r2SCAN predicts that Sc2O3 (space group Immm) has a formation energy from the elements of -3.80 eV per atom. Experimentally, Sc2O3 (Ia-3) has a formation enthalpy of -1908 kJ/mol (298 K, Kubaschewski thermochemical tables). PET-OMAD-S (machine-learned potential) predicts that HfTiSe2Te2 (space group P3m1) (remark: doubtful: it includes the strain energy of another functional's geometry) has a formation energy from the elements of -0.98 eV per atom.